First-principles data

We ran vdW-DF3-opt2 on B2NP in P-4m2 and found that its wavenumber of the lowest-lying optical phonon at the Brillouin zone centre (negative if imaginary) is 259.1 cm-1.
When MoCl3 in R-3c is calculated with DFT-r2SCAN (remark: not the ground state), the wavenumber of the lowest-lying optical phonon at the Brillouin zone centre (negative if imaginary) is 107.1 cm-1.
When Mg2CdZn2Se5 in R3m is calculated with DFT-PBEsol (remark: doubtful), the orientationally averaged electronic relative permittivity εr,∞ is 6.317, the directionally averaged lattice thermal conductivity κL at room temperature is 5.127 W m⁻¹ K⁻¹, the phonon thermal conductivity κph in the plane normal to c at room temperature is 6.155 W m⁻¹ K⁻¹, the lattice thermal conductivity κL along c at room temperature is 3.070 W m⁻¹ K⁻¹, the isotropic average of the lattice thermal conductivity tensor at room temperature in the absence of isotopic disorder is 5.306 W m⁻¹ K⁻¹ and the direction-averaged n(0) is 2.513.
We ran PET-MAD-S 1.6 (machine-learned potential) on Ag2Zr2Zn in I4/mmm and found that its formation energy is -0.12 eV per atom.
We ran DFT-PBEsol on Ti2GaN in R-3m (5 GPa) (remark: without LO-TO splitting) and found that its top zone-centre optical mode is 635 cm-1.
When K2TeBr4I2 in I4/m ((001) biaxial strain, ε = -1.5%) is calculated with DFT-PBEsol, the static εr is 10.0.
We ran EAM (force field) on CoPtCu in P4/nmm and found that its elastic stiffness coefficient c44 is 85.52 GPa, its Poisson's ratio νH in the Hill approximation is 0.365, its longitudinal wave velocity of the polycrystalline aggregate is 4.114 km s⁻¹, its polycrystalline transverse sound velocity is 1.899 km s⁻¹ and its θD^el is 276.4 K.
When Y4AgAu3Te2 in Imm2 is calculated with DFT-HSE06, the density of states within about 0.4 eV of the Fermi energy is 0.609 states/eV per atom and the formation energy referenced to the P-6m2 phases of Y2Ag2Te and Y2Au2Te is -8.192 meV/atom.
We ran DFT-HSE06 on ScPdCuGe2 in I-4m2 ((001) biaxial strain, ε = -3.6%) and found that its cell volume per atom is 15.9 Å^3/atom.
We ran DD-PBE0 on B3 MgTe and found that its calculated electronic band gap is 3.61 eV. Experimentally, it has a band gap of 3.6 eV.
We ran vdW-DF2 on ThCr2Si2-type LaCo2P2 in I4/mmm (at 6 GPa) and found that its cell volume per atom is 16.5 Å^3/atom.
When Td-WSe2 in Pmn21 is calculated with optB88-vdW, the formation energy is -0.46 eV per atom. In experiments on WSe2 (P63/mmc), the formation enthalpy is -190 kJ/mol (at 298 K).